Simulation summary

[TM] scandium zirconium phosphide ScZrP2 (space group R-3m, no. 166): average volume per atom = 18 Å³/atom
[DFT-LDA] ScRhGa (space group P-6m2): average volume per atom = 16 Å³/atom
[DFT (PBEsol)] Zr3As2O3 (space group Cmcm, no. 63): average volume per atom = 18 Å³/atom
[r2SCAN meta-GGA] YAgSeS (space group Cm): average volume per atom = 25 Å³/atom
[HSE06 hybrid DFT] cesium bismuth nitride CsBiN (space group C2/m, no. 12) (remark: doubtful: it relaxed to a cell whose proportions differ from the given one's by over 8%): average volume per atom = 43 Å³/atom
[rev-vdW-DF2] BaIn2TeSe3 (space group C2, no. 5), -3% (100) biaxial strain: average volume per atom = 32 Å³/atom
[DFT (PBEsol)] ScPt2Ga4 intermetallic (space group R-3m, no. 166): average volume per atom = 16 Å³/atom
[r2SCAN meta-GGA] CN (space group Pnnm, no. 58): average volume per atom = 6 Å³/atom
[r²SCANh] NaCu2PSe4 (space group I-42m, no. 121): average volume per atom = 22 Å³/atom
[SevenNet-l3i5 (machine-learned potential)] tetragonal SrC2 (space group I4/mmm), +1.2% biaxial strain in the (110) plane: average volume per atom = 20 Å³/atom [expt.: unstrained SrC2 (I4/mmm): volume 19.09 Å³/atom (diffraction)]
[HISS] copper molybdenum nitride Cu3MoN4 (space group Pmn2_1, no. 31): average volume per atom = 11 Å³/atom
[DFT-LDA] W4Mo3 (space group R3m): average volume per atom = 15 Å³/atom
[HSE06+D3] LaFClI (space group R3m, no. 160): average volume per atom = 28 Å³/atom
[DFT (PBEsol)] YRu2GeSi (space group I4mm), +2% biaxial strain in the (001) plane: average volume per atom = 17 Å³/atom
[HSE06 hybrid DFT] TaW3Ni2 (space group Fmm2): average volume per atom = 14 Å³/atom
[HSE06 hybrid DFT] strontium indium tin hydride SrInSnH (space group P3m1, no. 156): average volume per atom = 25 Å³/atom
[DFT (PBEsol)] zirconium niobium carbide ZrNb5C6 (space group P4/mmm, no. 123): average volume per atom = 11 Å³/atom
[HSE06 hybrid DFT] Au2Cu3 (space group I4/mmm): average volume per atom = 14 Å³/atom
[vdW-DF2] MgCd4SSe4 (space group R3m, no. 160): average volume per atom = 30 Å³/atom
[DFT-LDA] C3IN (space group P2_1/m, no. 11), under 6 GPa pressure: average volume per atom = 15 Å³/atom
[DFT (PBEsol)] rubidium iron fluoride RbFeF6 (space group R-3m, no. 166): average volume per atom = 15 Å³/atom
[r2SCAN meta-GGA] layered hexagonal MgMoN2, under 12 GPa pressure: average volume per atom = 9 Å³/atom [expt.: MgMoN2 (P63/mmc) at ambient pressure: volume 9.68 Å³/atom (298 K, diffraction)]
[HSE06 hybrid DFT] CaAuSi (space group P4/nmm): average volume per atom = 22 Å³/atom
[MS-PBEl] CuBS2 (space group I-42d): average volume per atom = 14 Å³/atom
[BEEF-vdW] Cu2CdSiS2Te2 (space group C2, no. 5), uniaxially strained by +1% along [001]: average volume per atom = 24 Å³/atom
[r²SCAN+rVV10] ordered Sn0.6Ge0.4S2 (space group P-3m1, no. 164), -1.6% (0001) biaxial strain: average volume per atom = 21 Å³/atom
[r2SCAN meta-GGA] rubidium scandium cadmium fluoride RbScCdF6 (space group P312, no. 149): average volume per atom = 19 Å³/atom
[DFT (PBEsol)] Sr2CAs2BrI (space group Cm, no. 8): average volume per atom = 31 Å³/atom
[r2SCAN meta-GGA] silver copper scandium selenide AgCuSc2Se4 (space group I-42m, no. 121): average volume per atom = 26 Å³/atom
[r²SCAN+D3(BJ)+SOC] BaMg2AgZn intermetallic (space group I4mm, no. 107): average volume per atom = 26 Å³/atom
[HSE06 hybrid DFT] VTiSiC3 (space group P3m1, no. 156): average volume per atom = 11 Å³/atom
[PET-OMat-S (machine-learned potential)] ordered Mg0.5Zn0.5S (space group P3m1, no. 156), under 8 GPa pressure: average volume per atom = 20 Å³/atom